Simulation summary

At the HSE06 hybrid DFT level, Sr3MgSe4 (strontium magnesium selenide) (P4/mmm) shows a calculated bandgap of 2.73 eV. At the r2SCAN meta-GGA level, SrNiRuGe2 (strontium nickel ruthenium germanide) (I-4m2) shows an E_form of -0.55 eV per atom. According to DFT (PBEsol), intermetallic HfTiRhAu3 (P4mm) (1 + 1 superlattice) has an E_form of -0.63 eV per atom. According to DFT (PBEsol), InAgSTe (R3m) has a N(E) within ~0.4 eV of EF of 0.342 states/eV per atom. According to r2SCAN meta-GGA, BaSrCu2Si4 (C2/m) (2 + 2 superlattice) has a V/N of 20.3 Å3/atom. At the PET-MAD-S 1.6 (machine-learned potential) level, Sn4Ca2Se3S3 (P2/m) (1 + 1 superlattice) shows a VRH shear modulus G of 30.24 GPa, an isotropic Young's modulus in the Voigt–Reuss–Hill (VRH) scheme of 76.47 GPa, a Poisson's ratio νH in the Hill approximation of 0.264, a polycrystalline longitudinal elastic wave velocity vl of 4.462 km/s, a vt (polycrystal) of 2.526 km/s and a θD^el of 282.6 K. At the r2SCAN meta-GGA level, intermetallic Hf6PtPd (Pm-3) shows a N(E) within ~0.4 eV of EF of 1.009 states/eV per atom. At the r2SCAN meta-GGA level, CoLaSiP (P4/nmm) shows a net spin moment of 0.13 μB/atom. At the SevenNet-l3i5 (machine-learned potential) level, LaTaO4 (Cmc21) shows an E_form of -3.24 eV per atom. Experiment gives TiCo3 (Pm-3m) a volume of 11.38 Å³/atom (diffraction). According to MACE-MPA-0 (machine-learned potential), intermetallic TiCo3 (I4/mmm) has a V/N of 11.8 Å3/atom. At the DFT-LDA level, Mn2FeIr2CoGa2 (P-4m2) shows a N(E) within ~0.4 eV of EF of 0.779 states/eV per atom, a spin polarisation in the vicinity of the Fermi level of 65.73 % and a largest atomic spin magnetic moment of 2.870 Bohr magnetons. At the MACE-MPA-0 (machine-learned potential) level, Ca2Co2SnSi (calcium cobalt tin silicide) (P21/m) (2 + 2 superlattice) shows a bulk modulus K of 55 GPa. According to DD-RSH-CAM, PbSrH2O2ClBr (P3m1) (2 + 2 superlattice) has an absorption edge at α = 10 μm⁻¹ of 5.899 eV, an optical reflectivity at a wavelength of 589 nm of 8.483 %, a refractive index n (λ = 589 nm) of 1.822, an extinction coefficient at 589 nm of 0.000, a refractive index n (λ = 193 nm) of 2.616 and an extinction coefficient at 193 nm of 0.897. According to r2SCAN meta-GGA, Bi2TaNbO8 (bismuth tantalum niobium oxide) (P2) (1 + 1 superlattice) has a V/N of 13.3 Å3/atom. According to MACE-MPA-0 (machine-learned potential), intermetallic Pt2AgGa (P4/mmm) has an E_form of -0.39 eV per atom. At the MACE-MPA-0 (machine-learned potential) level, CaNiPdGeSi (P4/nmm) (1 + 1 superlattice) shows an E_form of -0.67 eV per atom. At the PBEsol+U level, GdVO4 (I41/amd) shows a net spin moment of 1.17 μB/atom. At the DFT-LDA level, Na2TiCrSe4 (P2/m) shows a N(E) within ~0.4 eV of EF of 0.507 states/eV per atom, a spin polarisation in the vicinity of the Fermi level of 52.83 % and a largest atomic spin magnetic moment of 3.088 Bohr magnetons. At the PET-OMAD-S (machine-learned potential) level, AlLaTeSe (Pm) (1 + 1 superlattice) shows a V/N of 26.7 Å3/atom. According to SevenNet-0 (machine-learned potential), BaLu2O2 (barium lutetium oxide) (I4/mmm) has a V/N of 24.0 Å3/atom. At the DFT (PBEsol) level, Cu2AlGaO4 (P-3m1) (1 + 1 superlattice) shows an average electronic part of the relative permittivity of 5.884 and a long-wavelength refractive index n∞ averaged over polarisation directions of 2.426. At the TM level, intermetallic PtMg3 (Pm-3m) shows a N(E) within ~0.4 eV of EF of 0.341 states/eV per atom. According to DFT (PBEsol), BaPtInGe2 (I4mm) has a C33 of 127.8 GPa, a C44 of 36.15 GPa, a highest Γ-point phonon frequency of the simulation cell of 200.4 cm⁻¹, a Poisson's ratio νH in the Hill approximation of 0.294, a polycrystalline longitudinal elastic wave velocity vl of 3.871 km/s and a vt (polycrystal) of 2.091 km/s. According to PBEsol+DMFT, intermetallic VAu2 (C2/m) has a largest lasting magnetic moment of any d shell in the paramagnetic regime of 1.337 Bohr magnetons, a largest instantaneous d-shell magnetic moment of 2.326 Bohr magnetons and a quasiparticle mass enhancement 1/Z of 2.221. At the HSE06+D3(BJ) level, ZrTiSe4 (zirconium titanium selenide) (C2/m) (remark: doubtful: the gap is so narrow that the bands may be crossed or inverted) shows a calculated bandgap of 0.14 eV. At the DFT (PBEsol) level, VWC2 (vanadium tungsten carbide) (Imm2) shows a V/N of 9.7 Å3/atom. According to MACE-MPA-0 (machine-learned potential), intermetallic Mn2NiPdAl4 (Pmmm) (2 + 2 superlattice) has a V/N of 13.1 Å3/atom. According to sX-LDA, a sheet of GaInSSe2 has a calculated bandgap of 1.07 eV. According to DFT (PBEsol), SnPb2MgSe2S2 (P21/m) (2 + 2 superlattice) (remark: doubtful: the gap is so narrow that the bands may be inverted) has a hole effective mass mh* harmonically averaged over directions of 0.174 m_e. At the rVV10 level, LuYH2ClI3 (P3m1) (2 + 2 superlattice) shows a me* of 1.13 m_e. According to PET-OMat-S (machine-learned potential), Cd4Mg2S4TeSe (Cm) has an E_form of -0.82 eV per atom. According to DFT (PBEsol), Nb2ZrTiSi4 (niobium zirconium titanium silicide) (Pm) has a calculated bandgap of 0.00 eV.